Computed values

In3MoO7 [P21, No. 4] by r2SCAN+U, with HSE06's ε∞ -> wavenumber of the highest vibrational mode at the Brillouin zone center with TO–LO splitting 907 cm-1, greatest of the three principal refractive indices 2.31
thallium indium disulfide-III [P63/mmc, No. 194] by strained cells' stresses (r2SCAN+rVV10) -> longitudinal elastic constant supplied to AMSET 93 GPa
(10-1)-oriented Hf3SnO8 surface [P2, No. 3] by r²SCAN -> surface formation energy 2.2 J/m²
K3BAs2 [C2/c, No. 15] by r²SCAN -> calculated density 2.48 g/cm³, ΔE vs. competing phases -27 meV per atom, atomisation energy per atom 2.92 eV/atom; vs experiment: density 2.468 g/cm³ (monoclinic, calculated from X-ray cell)
Sn3Te4 [R-3m, No. 166] by Meep, on r2SCAN -> ER of the wire-grid polarizer (WGP) at 248 nm 15.1 dB, wire grid polarizer transmission (248 nm) 41 %
(210)-oriented FeCoSi surface [Pnma, No. 62] by r²SCAN -> work function 4.7 eV
double perovskite Sr2CaMoO6 by HSE06 -> theoretical E_gap 3.8 eV; vs experiment: optical gap 2.7 eV (at room temperature, from the onset of optical absorption)
Sc5Si6 [Cmmm, No. 65] by r2SCAN, for the best-conducting or the mean polarisation (remark: above a zero of ε1 at 1.32 eV that is too damped to count) -> lowest plasmon excitation energy (polarization-averaged or polarized along the best-conducting direction) 16.58 eV